Simulation summary

GGA-PBEsol run on Ti2VO4 (Fdd2) finished: average volume per atom = 9.8 A^3/atom
MACE-MPA-0 (machine-learned potential) run on AuSn4Sb2 (C2/m) finished: average volume per atom = 30.0 A^3/atom
r²SCAN run on Pb2Sn2S3Se (P4mm) finished: average volume per atom = 26.7 A^3/atom
GGA-PBEsol run on Pd2Cu (I4/mmm) finished: average volume per atom = 13.5 A^3/atom
r²SCAN+rVV10 run on NbNiCuAl (I-4m2) finished: average volume per atom = 13.4 A^3/atom
PET-OMat-S (machine-learned potential) run on Y2CoNi3Si3Ge (P-4m2) finished: average volume per atom = 15.1 A^3/atom
PET-OMat-S (machine-learned potential) run on CoCuSn2 (P-3m1) finished: average volume per atom = 18.1 A^3/atom
MACE-MPA-0 (machine-learned potential) run on RhCo2Ni2Al5 (P4/mmm) finished: average volume per atom = 12.2 A^3/atom
rev-vdW-DF2 run on SrGe2As2 (R-3m) finished: average volume per atom = 24.2 A^3/atom
r²SCAN+D3(BJ) run on YFBr2 (P6_3/mmc) finished: average volume per atom = 23.8 A^3/atom
r²SCAN run on Sc8Pd4AgHgIn2 (P2/m) finished: average volume per atom = 19.7 A^3/atom
MACE-MPA-0 (machine-learned potential) run on CoPt (P-3m1) finished: average volume per atom = 13.8 A^3/atom [observed: CoPt (P4/mmm): volume 13.34 Å³/atom (diffraction)]
GGA-PBEsol run on Y6Rh5Cu (Cmmm) finished: average volume per atom = 19.5 A^3/atom
r²SCAN run on Y2Ga3Al3 (R-3m) finished: average volume per atom = 19.3 A^3/atom
r²SCAN run on CaPdSeO6 (P312) finished: average volume per atom = 12.1 A^3/atom
GGA-PBEsol run on SrMnSi (P4/nmm) finished: average volume per atom = 23.1 A^3/atom
r²SCAN run on In3WO3F3 (R3) finished: average volume per atom = 17.4 A^3/atom
r²SCAN+SOC run on Pt5Sn (Cmmm) finished: average volume per atom = 15.9 A^3/atom
GGA-PBEsol run on MgTiOs2 (Cmmm) finished: average volume per atom = 14.6 A^3/atom
GGA-PBEsol run on Zr3VNi8Ga4 (Pm-3m) finished: average volume per atom = 13.3 A^3/atom
PET-OMAD-S (machine-learned potential) run on CsRbZn2P2 (P-3m1) finished: average volume per atom = 26.4 A^3/atom
r²SCAN run on AgSnSiAs3 (P1) finished: average volume per atom = 24.9 A^3/atom
HSE run on Sc3Ga4AlAs8 (Pm) finished: average volume per atom = 25.1 A^3/atom
rVV10 run on Sn2S3 (P2_1/m) finished: average volume per atom = 24.9 A^3/atom [observed: Sn2S3 (Pnma): volume 23.28 Å³/atom (diffraction)]
BEEF-vdW run on HfZrTiSnS8 (P2/m) finished: average volume per atom = 24.0 A^3/atom
r²SCAN run on BaPdSi3 (I4mm) finished: average volume per atom = 19.9 A^3/atom
r²SCAN run on Ni2CuGe4 (R-3m) finished: average volume per atom = 14.8 A^3/atom
SOGGA11 run on Zn2Hg2STe3 (Cm) finished: average volume per atom = 31.9 A^3/atom
PET-MAD-S 1.6 (machine-learned potential) run on ZrPd6Sb (P4/mmm) finished: average volume per atom = 16.3 A^3/atom
LDA run on Ag2CuVTe4 (P-42m) finished: average volume per atom = 27.0 A^3/atom
PET-OMat-S (machine-learned potential) run on La6PtMg2 (P-62m) finished: average volume per atom = 32.4 A^3/atom
GGA-PBEsol run on Mg2CdZnO4 (Cm) finished: average volume per atom = 12.9 A^3/atom